Compound	Space group	Case	expt.	Method	Result
AlYO3	P3m1	+2% biaxial strain in the (0001) plane	-	DFT-PBE	theoretical smallest valence-to-conduction band gap at the same k-point 2.647 eV
MgZn3O4	Amm2	-3.6% biaxial strain in the (010) plane, other dimensions held	MgZn3O4 (alloy, P63mc): band gap 3.83 eV (film, optical absorption)	PBE0@PBE	theoretical smallest valence-to-conduction band gap at the same k-point 4.010 eV
hexagonal CoPd	P6₃/mmc, no. 194	-	CoPd (alloy, Fm-3m): saturation moment per atom 1.165 μB (magnetic induction)	DFT-PBE	magnetization M 1.10 μ_B/atom
SiCO4	C2	at 5 GPa	-	DFT-PBEsol	unit-cell edge length a 8.366 angstrom; length of lattice vector b 4.908 angstrom; c-axis lattice parameter 6.753 angstrom; theoretical density 2.495 g cm⁻³; mean NN distance 1.405 angstrom; shortest O–X distance (X in the first shell) 1.208 angstrom
monoclinic Hg₆Si₂O₇	C2/m, no. 12	-1.6% uniaxial strain along [100]	-	DFT (LDA)	directionally averaged hole effective mass (harmonic mean) 0.742 m_e
orthorhombic SnSi₁₁	C222, no. 21	+1.5% biaxial strain in the (001) plane	-	PET-MAD-S 1.6 (machine-learned potential)	energy relative to the unstrained structure 3.933 meV atom⁻¹; direction-averaged in-plane stress σip (positive for tension) 2.559 GPa
trigonal AlB₃N₂Sb₂	P3m1, no. 156	-	-	DFT-PBEsol	formation enthalpy 0.23 eV atom⁻¹
orthorhombic Sn₂BiTaO₆	Pmm2, no. 25	-	-	LAK	theoretical smallest valence-to-conduction band gap at the same k-point 2.172 eV
orthorhombic HfTa₃Si₄	Pmm2, no. 25	-	-	WC	DOS within ~0.2 eV of EF 0.409 states/eV per atom
trigonal NaLiSO	P3m1, no. 156	-	-	HSE06@PBE	theoretical smallest valence-to-conduction band gap at the same k-point 1.488 eV
tetragonal ScBa₂TaO₆	P4/mmm, no. 123	P4/mmm order with 67% unlike pairs	-	MACE-MPA-0 (machine-learned potential)	V/N 14.4 Å3/atom
rhombohedral CdZnSSe	R3m, no. 160	-	Cd0.5Zn0.5S0.5Se0.5 (wurtzite, P63mc): band gap 2.45 eV (film, 300 K, optical transmission)	rSCAN	theoretical smallest valence-to-conduction band gap at the same k-point 1.112 eV